Sn3ZrSe8 in P-3m1
functional: TASK
theoretical bandgap: 0.52 eV

NaNbO3 in R3m, -0.75% biaxial strain in the (0001) plane
functional: GW (G₀W₀@PBE)
theoretical bandgap: 3.84 eV
expt.: unstrained NaNbO3 (Pbcm): band gap = 3.48 eV

tetradymite-type Bi2Se2Te, +1.6% uniaxial strain parallel to [11-20]
functional: B3LYP
theoretical bandgap: 1.31 eV
expt.: unstrained Bi2Se2Te (alloy, R-3m): band gap = 0.25 eV (ARPES at 10-80 K)

AlInSc2O6 in R3
functional: revTPSS
theoretical bandgap: 3.90 eV

CrInNa2O4 in C2/m, (001) biaxial strain, ε = +0.75%
functional: PBE
theoretical bandgap: 1.21 eV

wurtzite InAs in P63mc
functional: HSE06
theoretical bandgap: 0.25 eV
expt.: InAs (wurtzite, P63mc): band gap = 0.44 eV (nanostructure, 300 K, polarized photocurrent spectroscopy)

KGe2Br5 in I4/mcm, on the lattice of KSn2Br5
functional: r2SCAN
theoretical bandgap: 2.40 eV

Co2Zr2PSb in R3m, pressure: 3 GPa
functional: PBE
theoretical bandgap: 1.05 eV

WMoS2Te2 in P3m1, +6.75% shear strain between [1-100] and [11-20]
functional: optB88-vdW
remark: doubtful: the gap is so narrow that the bands may be crossed or inverted
theoretical bandgap: 0.07 eV

Cd2SeTe in R3m, (0001) biaxial strain, ε = -1.5%
functional: HSEsol
theoretical bandgap: 0.92 eV

wurtzite AlN in P63mc, -2.4% biaxial strain in the (10-10) plane, other dimensions held
functional: HSEsol
theoretical bandgap: 5.70 eV
expt.: unstrained AlN (wurtzite, P63mc): band gap = 6.2 eV (298 K)

MoWSe4 in P-6m2, (0001) biaxial strain, ε = +2%
functional: GW (G₀W₀@PBE)
theoretical bandgap: 1.15 eV
expt.: Mo0.5W0.5Se2 (monolayer, P63/mmc): optical gap = 1.63 eV (monolayer, 12 K, photoluminescence)